Simulation summary

Formula  Space group  measured  Method  Average volume per atom [Å3/atom]
zinc beryllium sulfide ZnBe2S3  Fdd2  -  r2SCAN meta-GGA  16
samarium oxysulfide  P-3m1  volume = 17.56 Å³/atom (diffraction)  r2SCAN meta-GGA  18
strontium palladium arsenide SrPdAs  P63/mmc  -  r2SCAN meta-GGA  24
calcium silver oxide Ca2AgO3  C2/m  -  r2SCAN meta-GGA  13
SrCaFe2As2F2  P4mm  -  r2SCAN meta-GGA  17
titanium tin fluoride TiSnF6  Fm-3m  -  r2SCAN meta-GGA  19
Ta3O7F  Cmmm  -  r2SCAN meta-GGA  12
Zr5Sb3S  P63/mcm  -  r2SCAN meta-GGA  21
Li4TaN3  Ibca  volume = 10.57 Å³/atom (diffraction)  r2SCAN meta-GGA  10
potassium copper selenide K3CuSe2  R-3c  -  r2SCAN+rVV10  33
NbS2Cl2  C2/m  volume = 21.90 Å³/atom (diffraction)  r2SCAN+rVV10  22
Zn2Sn2As3N  C2  -  r2SCAN meta-GGA  22
PdRuF6  R-3  -  r2SCAN meta-GGA  13
Sr2CuGe2O7  P-421m  -  r2SCAN meta-GGA  15
Ba4BiPO  I4mm  -  r2SCAN+rVV10  35
bismuth indium selenide Bi2In2Se5  P-3m1  -  r2SCAN+rVV10  27
Ba3VO5  P4/ncc  -  r2SCAN+U  18
antarcticite (CaCl2·6H2O)  -  volume = 10.11 Å³/atom (diffraction)  r2SCAN+rVV10  10
ZrCuSiAs  P4/nmm  -  r2SCAN meta-GGA  16
Zr(AsO4)F  C2/m  -  r2SCAN meta-GGA  13
gallium vanadium oxide Ga4V2O9  P-3c1  -  r2SCAN+U  10
neodymium thulium sulfide NdTm3S6  P21/m  -  r2SCAN meta-GGA  23
NaCrSi2O6  C2/c  volume = 10.47 Å³/atom (diffraction)  r2SCAN+U  11
silver dicyanamide  Pnma  volume = 14.53 Å³/atom (diffraction)  r2SCAN+rVV10  14
Co(BF4)F  C2/c  -  r2SCAN+U  13
TiP-type HfAs  P63/mmc  -  r2SCAN meta-GGA  20
strontium gallium fluoride SrGaF5  C2/c  -  r2SCAN meta-GGA  16
gold oxychloride  R-3  volume = 18.98 Å³/atom (diffraction)  r2SCAN meta-GGA  19
strontium telluride SrTe2  I4/mcm  -  r2SCAN+rVV10  34
BaAgAuSnSe4  C2  -  r2SCAN+rVV10  28
La3NS3  Pnma  -  r2SCAN meta-GGA  24
TmAl3(BO3)4  R32  volume = 8.96 Å³/atom (293 K, diffraction)  r2SCAN meta-GGA  9